Calculated properties

Calculations on LaCuSO (R3m) with LDA+U yield a cell volume per atom of 21.5 Å^3/atom. In the lab, LaCuSO (P4/nmm) shows a volume of 17.00 Å³/atom (diffraction).

With r2SCAN, we obtain for Fe substituting for Cr (site 1 of 2) in HfNb2Cr2N5 (R3m) (1 in 8) (remark: doubtful: the cells may differ in a second way, such as a distortion that only some of them made, so their differences needn't come from the stated change) a substitution energy E_sub of 0.77 eV.

Calculations on Zn_{Au} (6-fold site) in Au7InSn2Sb2 (Fmmm) (1 in 14) with PBEsol yield a density of states within about 0.4 eV of the Fermi energy of 0.426 states/eV per atom.

Calculations on ScPtNiGa (P63mc) with PBEsol yield a compression modulus of 149 GPa.

Calculations on V_{Cs}⁰ in CsKCd2P2 (P-3m1) (24-atom cell) with HSE06 yield a calculated maximum gap around the Fermi energy of 1.091 eV and a calculated highest occupied to lowest unoccupied eigenvalue gap of 0.000 eV.

With PBEsol, we obtain for a substitutional vanadium impurity at the Ti site in Sc2TiInO (P4/mmm) (1 in 6) a substitution energy E_sub of 0.84 eV.

With r2SCAN, we obtain for ScLuS3 (Pnma) (remark: doubtful) an average electron effective mass of 2.05 m0.

Calculations on Ruddlesden-Popper Rb3Cd2Cl7 with HISS+SOC yield a calculated minimum direct energy gap of 5.093 eV.

Calculations on a neutral Co vacancy in a sheet of CoCl3 (32-atom cell) with HISS (remark: doubtful) yield a calculated maximum gap around the Fermi energy of 1.218 eV.

With mBEEF, we obtain for H_{i}⁰ in In2Ga4P3As3 (P-4m2) (24-atom cell, from the pure elements) (remark: doubtful: it includes the strain energy of another functional's geometry) an E_form of 1.85 eV.

With HSE06, we obtain for Cs2UI4Br2 (I4/mmm) (remark: doubtful: it includes the strain energy of another functional's geometry) a ΔE_mix vs. Fm-3m Cs2UBr6 and Fm-3m Cs2UI6 of -115.8 meV/atom.

Calculations on IrAl3 (P63/mmc) with r²SCAN+rVV10 yield a density of states within about 0.4 eV of the Fermi energy of 0.193 states/eV per atom.

Calculations on Hg_{In} in zinc-blende InN (1 in 16) with HSE06 yield a calculated maximum gap around the Fermi energy of 0.274 eV and a calculated highest occupied to lowest unoccupied eigenvalue gap of 0.000 eV. Experimentally, undoped InN (zincblende, F-43m) has a band gap of 0.61 eV (direct).

With HISS, we obtain for the (100) surface of Zr2TiGeO8 (Imm2) (9.9 Å film) a calculated minimum direct energy gap of 3.977 eV.

Calculations on S_{P} in YFe2GeP (I4mm) (1 in 5) with HSEsol yield a density of states within about 0.4 eV of the Fermi energy of 0.309 states/eV per atom.

With PBEsol+DMFT, we obtain for Mo4CP (I422) a calculated E_gap of 0.00 eV.

With PBEsol, we obtain for H_{i}⁰ in Nb4VN5 (P-6m2) (40-atom cell, from the pure elements) an E_form of 0.62 eV.

Calculations on Al substituting for Ge (next to 2 Ge and 2 Sn) in Sn5Ge5Si2 (Pm) (1 in 10) with HSE12s yield a density of states within about 0.4 eV of the Fermi energy of 0.147 states/eV per atom.

Calculations on Sb_{Cd} (site 3 of 4) in MgCd2STe2 (Cm) (1 in 12) with HSE06 yield a cell parameter a of 16.43 Å, a b lattice parameter of 4.462 Å, a c-axis lattice parameter of 10.74 Å, an average distance from the impurity site to the 4 nearest atoms of 3.049 Å and a relative change in volume per atom of 1.340 %.

With r²SCAN+D4+SOC, we obtain for As_{Sb}⁰ (next to 1 Al and 3 Ga) in Ga5Al2As3Sb4 (Imm2) (28-atom cell, from the pure elements) (remark: doubtful: it includes the strain energy of another functional's geometry) an E_form of -0.44 eV.

Calculations on Ge2Sb2S2Te3 (Cm) with rev-vdW-DF2 yield a directional harmonic mean hole mass ⟨1/m_h*⟩⁻¹ of 0.403 m0.

Calculations on Cl_{N} (site 3 of 3) in TaNbCN (P3m1) (1 in 12) with r²SCAN+D3(BJ)-ATM yield a substitution energy E_sub of 4.85 eV.

Calculations on Au_{Ni} (site 1 of 2) in Zr2Ni2P3 (P-1) (1 in 8) with EV93 yield a density of states within about 0.4 eV of the Fermi energy of 0.436 states/eV per atom.

Calculations on Sc2TiMnSi2 (P-4m2) with r2SCAN (remark: doubtful) yield a cell parameter a of 3.846 Å and a c-axis lattice parameter of 7.041 Å.